Calculations on orthorhombic Fe3CoPd3Ni5 (space group Pmm2, orthorhombic) with EAM (force field) yield a bulk modulus of 151 GPa.
With PET-OMat-S (machine-learned potential), we obtain for cubic cobalt (space group Fd-3m, cubic) a bulk modulus of 173 GPa. In experiments on Co (hcp, P63/mmc), the bulk modulus is 190 GPa (polycrystal).
Calculations on wurtzite zinc telluride (space group P63mc, hexagonal) with DFT (PBEsol) yield a bulk modulus of 51 GPa. When ZnTe (F-43m) is measured, the bulk modulus is 50 GPa.
With SevenNet-l3i5 (machine-learned potential), we obtain for cubic RbKRhF6 (space group F-43m, cubic) a bulk modulus of 14 GPa.
Calculations on tetragonal AlSc2N3 (space group I4/mmm, tetragonal) with PET-MAD-S 1.6 (machine-learned potential) yield a bulk modulus of 201 GPa.
Calculations on NaCl-type lanthanum nitride with PET-MAD-S 1.6 (machine-learned potential) yield a bulk modulus of 136 GPa. Experimentally, it has a bulk modulus of 135 GPa (rocksalt (B1), powder, 300 K, high-pressure XRD).
Calculations on L10 titanium aluminide with WC yield a bulk modulus of 120 GPa. Experiment gives TiAl (γ, P4/mmm) a bulk modulus of 111 GPa.
Calculations on InGa2Al2Sb5 (space group Cm) with PET-OMAD-S (machine-learned potential) yield a bulk modulus of 48 GPa.
With DFT-LDA, we obtain for hexagonal tin monoselenide (space group P63/mmc, hexagonal) a bulk modulus of 56 GPa. Experiment gives SnSe (Pnma) a bulk modulus of 31 GPa (isothermal).
Calculations on rock-salt barium selenide (space group Fm-3m, cubic) (at 0.5 GPa) with DFT (r2SCAN) yield a bulk modulus of 41 GPa. In experiments on BaSe (Fm-3m) at ambient pressure, the bulk modulus is 41.5 GPa.
With PET-OMAD-S (machine-learned potential), we obtain for orthorhombic PdCu7 (space group Pmm2, orthorhombic) a bulk modulus of 159 GPa.
With DFT-LDA, we obtain for trigonal SnPtTe4 (space group P-3m1, trigonal) a bulk modulus of 65 GPa.